{"formula": "Zr2WSi2", "sg": "P4/mbm", "xc": "DFT (r2SCAN)", "mean atomic volume [A^3/atom]": 17.0}
{"formula": "CuZn3InS5", "sg": "P1", "xc": "hybrid DFT (HSE06)", "computed minimum direct band gap [eV]": 2.22}
{"formula": "KTiTaO5", "sg": "Pnma", "xc": "r2SCANh", "electronic part of the relative permittivity (ε_el)": 3.76, "lowest optical phonon frequency at Γ [cm^-1]": 30, "wavenumber of the highest vibrational mode at the Brillouin zone center with TO–LO splitting [cm^-1]": 982}
{"formula": "Mn3Ni7Ge2", "sg": "I4/mmm", "xc": "Meep, on r2SCAN", "image contrast of the mask's dense lines [%]": 95.4, "reticle-induced offset in best focus between two pitches [nm]": 8.2}
{"formula": "rock-salt BaTe", "sg": "Fm-3m", "xc": "perturbation theory (r2SCAN)", "electronic contribution to the dielectric constant as entered in AMSET": 5.3}
{"formula": "orthopyroxene MgGeO3", "xc": "hybrid DFT (HSE06)", "computed band-gap energy [eV]": 4.99, "measured": "optical gap = 5.68 eV (polycrystal, 295 K, diffuse reflectance)"}
{"formula": "La2Cu2O5", "sg": "Pbam", "xc": "r2SCAN+U", "net magnetic moment μ [μB/atom]": 0.00}
{"formula": "TiSi2O6", "sg": "C2/c", "xc": "DFT (r2SCAN)", "lattice thermal conductivity along the a axis at 300 K from the Boltzmann transport equation with r2SCAN [W/m-K]": 8.90, "lattice thermal conductivity along the b axis at 300 K (BTE, r2SCAN) [W/m-K]": 9.07, "κ_L along c at 300 K (r2SCAN-BTE) [W/m-K]": 13.90, "mean free path above which phonons carry half of the heat at 300 K (Boltzmann transport, r²SCAN) [nm]": 31.7, "directionally averaged lattice thermal conductivity κ_l at 300 K for a monoisotopic composition (Peierls–Boltzmann equation, r2SCAN) [W/m-K]": 10.67, "four-phonon scattering rate of heat-carrying phonons normalized to their total rate at 300 K (Boltzmann equation, r2SCAN functional) [%]": 11.9}
{"formula": "LiCu2Se2", "sg": "P-3m1", "xc": "phonons alone in r2SCAN, at 300 K", "mean free path of conduction electrons at 300 K with the r2SCAN meta-GGA [nm]": 3.7}
{"formula": "Sc4Al4O11", "sg": "P1", "xc": "r2SCAN+rVV10", "energy below which phonons contribute 90% of the ionic screening [meV]": 96}
{"formula": "B2 RhGa", "xc": "DFT (r2SCAN)", "net magnetic moment μ [μB/atom]": 0.00}
{"formula": "ScHf2N2", "sg": "Immm", "xc": "the Boltzmann equation for a metal (r2SCAN, scaled by Ziman's formula, with PBEsol's spin-orbit correction)", "electrical resistivity due to phonon scattering at 77 K in the Ziman approximation, using r2SCAN with any correction for spin-orbit interaction [micro-ohm cm]": 4.04}
{"formula": "YGe3", "sg": "Cmcm", "xc": "r2SCAN+rVV10", "incompressibility [GPa]": 83}
{"formula": "chalcopyrite CuAlTe2", "case": "temperature: 300, mass of: Al, mass: 69.7", "xc": "Boltzmann equation in the hybrid HSE06, with Al's mass set to 69.7", "average κ_L at 300 K (HSE06 BTE, one element's mass modified) [W/m-K]": 9.18, "maximum directional κ_lat at T = 300 K from the phonon BTE with HSE06 force constants and an artificial mass for one element [W/m-K]": 9.47, "lowest directional κ_L at 300 K from the HSE06 phonon Boltzmann transport equation with one element's mass modified [W/m-K]": 9.04, "lattice thermal conductivity anisotropy ratio κ_max/κ_min at 300 K (BTE, HSE06, one element's mass changed)": 1.05, "directionally averaged lattice thermal conductivity of the isotopically pure crystal at 300 K from the Boltzmann transport equation using HSE06, with an altered atomic mass for one element [W/m-K]": 9.32, "mean frequency-normalised phonon broadening at 300 K from HSE06 Boltzmann transport with one element's atomic mass artificially changed [%]": 1.15}
{"formula": "Mn6CoOs (3 1 0) surface", "sg": "Cmmm", "xc": "DFT (r2SCAN)", "work function φ [eV]": 4.00}
{"formula": "wurtzite CdS", "sg": "P63mc", "case": "(10-10) surface", "xc": "DFT (r2SCAN)", "ionization energy [eV]": 6.20, "measured": "CdS (P63mc): ionisation energy = 7.21 eV"}
{"formula": "ScAl3N4", "sg": "Pmn21", "xc": "r2SCAN with independent particles and HSE06's gap", "Abbe number": 32.4, "polarization anisotropy of the absorption onset [eV]": 0.31, "high-frequency dielectric constant ε_∞ in the independent-particle approximation": 4.51, "photovoltaic efficiency limit for an absorber thickness of 500 nm [%]": 0.0, "absorption coefficient at 589 nm [per μm]": 0.00}
{"formula": "Mg8ZnN6", "sg": "P63/mcm", "xc": "DFT (r2SCAN)", "r2SCAN-calculated ε_inf": 5.18}
{"formula": "ordered MgTe0.75Se0.25", "sg": "Pmm2", "case": "temperature: 300", "xc": "r2SCAN+rVV10", "highest principal lattice thermal conductivity (LTC) at 300 K from an r2SCAN phonon BTE calculation [W/m-K]": 10.98, "directionally averaged lattice thermal conductivity κ_l at 300 K for a monoisotopic composition (Peierls–Boltzmann equation, r2SCAN) [W/m-K]": 10.41, "four-phonon scattering rate of heat-carrying phonons normalized to their total rate at 300 K (Boltzmann equation, r2SCAN functional) [%]": 15.0, "mean free path above which phonons carry half of the heat at 300 K (Boltzmann transport, r²SCAN) [nm]": 110.9, "lattice thermal conductivity along the a axis at 300 K from the Boltzmann transport equation with r2SCAN [W/m-K]": 10.98, "lattice thermal conductivity along the b axis at 300 K (BTE, r2SCAN) [W/m-K]": 9.38}
{"formula": "GaAlSb2", "sg": "R3m", "xc": "AMSET without the carriers' screening of phonons (r2SCAN's bands fitted to HSE06's, with spin-orbit coupling)", "AMSET thermopower at n = 10¹⁹ cm⁻³ and T = 600 K [μV K⁻¹]": -289, "polar optical phonon scattering rate of electrons in the pure crystal at 600 K [per ps]": 11.2, "relative contribution of polar optical phonons to electron scattering in the pure crystal at 600 K [%]": 71}
{"formula": "FeSn2 (0001) surface", "sg": "P6222", "xc": "DFT (r2SCAN)", "E_surf [J m-2]": 0.69}
{"formula": "BaPb3Te4", "sg": "R-3m", "case": "temperature: 600, bands: hse06, carriers: holes, doping: 19", "xc": "AMSET without the carriers' screening of phonons (r2SCAN's bands fitted to HSE06's, with spin-orbit coupling)", "AMSET hole drift mobility at T = 600 K [cm² V⁻¹ s⁻¹]": 10, "AMSET hole mobility along the second-best axis at 600 K [cm² V⁻¹ s⁻¹]": 13, "relative contribution of polar optical phonons to hole scattering in the pure crystal at 600 K [%]": 97, "inverse hole lifetime due to polar phonons in the impurity-free crystal at 600 K [per ps]": 285.6, "μ_h (p = 10¹⁹ cm⁻³, 600 K, AMSET) [cm² V⁻¹ s⁻¹]": 10, "σ (p = 10¹⁹ cm⁻³, 600 K, AMSET) [S/cm]": 16}
{"formula": "CaLa4Si3O13", "sg": "P63", "xc": "r2SCAN with the gap of HSE06, with independent particles", "max. principal optical refractive index extrapolated to zero photon energy": 1.83, "oscillator energy in the single-oscillator model of refractive index dispersion [eV]": 11.5}
{"formula": "AlMo4S8", "sg": "F-43m", "xc": "DFT (PBEsol)", "formation energy from the elements [eV per atom]": -0.93}
{"formula": "Zr5Ge2Sb2", "sg": "P21/c", "case": "spin-restricted", "xc": "r2SCAN+rVV10", "D_calc [g cm⁻³]": 7.37, "atomisation energy per atom [eV per atom]": 5.77, "DOS(E_F) [per eV per atom]": 0.366}
{"formula": "PrGaSi", "sg": "Cmcm", "xc": "Meep, on r2SCAN", "image contrast of the mask's dense lines [%]": 93.1, "reticle-induced offset in best focus between two pitches [nm]": 11.9}
{"formula": "pseudobrookite Ga2TiO5", "xc": "DFT (r2SCAN)", "r2SCAN-calculated ε_inf": 4.39}
{"formula": "stannite Cu2BeSnS4", "xc": "ensemble Monte Carlo (on r2SCAN's valleys corrected by HSE06)", "electron drift velocity under an applied field of 100 kV/cm [10⁷ cm/s]": 1.02}
{"formula": "ZrMo3N4", "sg": "Pm-3m", "xc": "DFT (r2SCAN)", "D_calc [g cm⁻³]": 8.38, "energy above the lowest-energy combination of other phases [meV atom⁻¹]": 319, "DOS(E_F) [per eV per atom]": 0.49}
{"formula": "CuMnHfS4", "sg": "Imma", "xc": "DFT (r2SCAN)", "TDDFT absorption depth at 30.4 nm [nm]": 25.0, "TDDFT absorption depth at 58.4 nm [nm]": 13.0, "TDDFT reflectance at 30.4 nm [%]": 0.47, "TDDFT reflectance at 58.4 nm [%]": 13.7}
{"formula": "CdZn4Se5", "sg": "I-4", "case": "temperature: 300", "xc": "r2SCAN+rVV10", "κ_L along c at 300 K (r2SCAN-BTE) [W/m-K]": 8.15}
{"formula": "double perovskite Ca3TeO6", "xc": "hybrid DFT (HSE06)", "computed minimum direct band gap [eV]": 5.74, "computed SOC-corrected band gap [eV]": 5.46}